Calculated properties

Q: What does r²SCAN give for rhombohedral Hf₂Cr₃Mn (R-3m)?
A: The a-axis length is 4.962 Å, the c is 12.15 Å, the ρ is 10.92 g/cm3, the average nearest-neighbor distance ⟨dNN⟩ is 2.622 Å, the d_min(Mn–first shell) is 2.481 Å and the maximum distance from Mn to its first-shell neighbors is 2.481 Å.

Q: What does GGA-PBEsol give for hexagonal SrCuGe (P6₃/mmc)?
A: The a-axis length is 4.139 Å, the c is 9.205 Å, the ρ is 5.443 g/cm3 and the average nearest-neighbor distance ⟨dNN⟩ is 2.699 Å.

Q: What does HSE give for rhombohedral Pb₄SnSe₃Te₂ (R3m)?
A: The a-axis length is 4.435 Å, the c is 54.60 Å, the ρ is 7.711 g/cm3 and the average nearest-neighbor distance ⟨dNN⟩ is 3.080 Å.

Q: What does r²SCAN give for tetragonal AgCuSc₂Se₄ (I-42m) (+1.5% [001] uniaxial strain)?
A: The a-axis length is 5.976 Å, the c is 11.58 Å, the ρ is 4.636 g/cm3, the average nearest-neighbor distance ⟨dNN⟩ is 2.498 Å, the d_min(Sc–first shell) is 2.579 Å and the maximum distance from Sc to its first-shell neighbors is 2.579 Å.

When unstrained NiRe2O8 (trigonal, P-3m1) is measured, a = 5.669, c = 6.144 Å.
Task: estimate the r2SCAN+rVV10 result for NiRe2O8 (P-3m1) (+3% biaxial strain in the (0001) plane).
Answer: a-axis length 5.812 Å, average nearest-neighbor distance ⟨dNN⟩ 1.752 Å, d_min(Ni–first shell) 2.020 Å and maximum distance from Ni to its first-shell neighbors 2.020 Å

Q: What does GGA-PBEsol give for trigonal Ta₃Mo₃Al₂C₄ (P3m1)?
A: The a-axis length is 3.053 Å, the c is 18.83 Å, the ρ is 10.19 g/cm3 and the average nearest-neighbor distance ⟨dNN⟩ is 2.251 Å.

Task: estimate the HSE result for InFeB2O6 (R-3) (-2% uniaxial strain along [11-20]) (remark: not the ground state).
Answer: a-axis length 4.727 Å, c 15.16 Å, ρ 4.963 g/cm3, average nearest-neighbor distance ⟨dNN⟩ 1.512 Å, d_min(B–first shell) 1.368 Å and maximum distance from B to its first-shell neighbors 1.372 Å

Q: What does r²SCAN give for tetragonal BaInGa₃ (I-4m2)?
A: The a-axis length is 4.678 Å, the c is 11.06 Å, the ρ is 6.330 g/cm3, the average nearest-neighbor distance ⟨dNN⟩ is 2.843 Å, the d_min(In–first shell) is 2.769 Å and the maximum distance from In to its first-shell neighbors is 2.769 Å.

Task: estimate the r²SCAN result for monoclinic ordered Sr₀.₅Ca₀.₅O₂ (C2/m).
Answer: a-axis length 6.162 Å, unit cell dimension b 4.777 Å, c 5.593 Å, ρ 3.871 g/cm3, average nearest-neighbor distance ⟨dNN⟩ 1.799 Å and mean interatomic distance between strontium and its 8 nearest neighbouring atoms 2.540 Å

Q: What does r²SCAN give for tetragonal RuNi₂AgAl₄ (P4/mmm)?
A: The a-axis length is 4.194 Å, the c is 5.986 Å, the ρ is 6.848 g/cm3 and the average nearest-neighbor distance ⟨dNN⟩ is 2.556 Å.

In experiments on LiIO3 (P63), a = 5.482, c = 5.171 Å (α, 298 K) and the density is 4.49 g/cm³ (hexagonal, 298 K, X-ray density).
Task: estimate the r²SCAN result for LiIO3 (P63).
Answer: a-axis length 5.461 Å, c 5.104 Å, ρ 4.582 g/cm3, average nearest-neighbor distance ⟨dNN⟩ 1.862 Å, d_min(O–first shell) 1.812 Å and maximum distance from O to its first-shell neighbors 2.132 Å

In experiments on Ag3Sn (Pmmn), a = 4.78, b = 5.968, c = 5.184 Å (diffraction, on the paper's own axes). In experiments on unstrained Ag3Sn (Cu3Ti type (oP8), Pmmn), the density is 9.93 g/cm³.
Q: What does r²SCAN give for orthorhombic Ag₃Sn ((001) in-plane biaxial strain of +2%)?
A: The a-axis length is 4.917 Å, the unit cell dimension b is 6.125 Å, the c is 5.087 Å, the ρ is 9.588 g/cm3, the average nearest-neighbor distance ⟨dNN⟩ is 2.934 Å and the d_min(Ag–first shell) is 2.934 Å.

Task: estimate the r²SCAN result for rhombohedral ordered HgS₀.₂₅Se₀.₅Te₀.₂₅ (R3m).
Answer: a-axis length 4.395 Å, c 43.15 Å, ρ 7.732 g/cm3 and average nearest-neighbor distance ⟨dNN⟩ 2.654 Å

When LaGe5 (Immm) is measured, a = 4.029, b = 6.307, c = 9.978 Å (single crystal, single-crystal X-ray diffraction, on the paper's own axes).
Q: What does r²SCAN give for orthorhombic LaGe₅ (Immm) ((100) in-plane biaxial strain of +0.75%)?
A: The a-axis length is 3.962 Å, the unit cell dimension b is 6.380 Å, the c is 10.15 Å, the ρ is 6.497 g/cm3, the average nearest-neighbor distance ⟨dNN⟩ is 2.697 Å and the d_min(La–first shell) is 3.190 Å.

Q: What does r²SCAN give for trigonal CaScCu₂Ga₂ (P-3m1)?
A: The a-axis length is 4.300 Å, the c is 6.930 Å, the ρ is 5.261 g/cm3 and the average nearest-neighbor distance ⟨dNN⟩ is 2.664 Å.

Task: estimate the HSE result for monoclinic NaLiCdO₂ (C2/m) ((001) in-plane biaxial strain of +2.25%).
Answer: a-axis length 11.83 Å, unit cell dimension b 3.470 Å, c 6.638 Å, ρ 4.314 g/cm3, average nearest-neighbor distance ⟨dNN⟩ 2.060 Å and d_min(Cd–first shell) 2.128 Å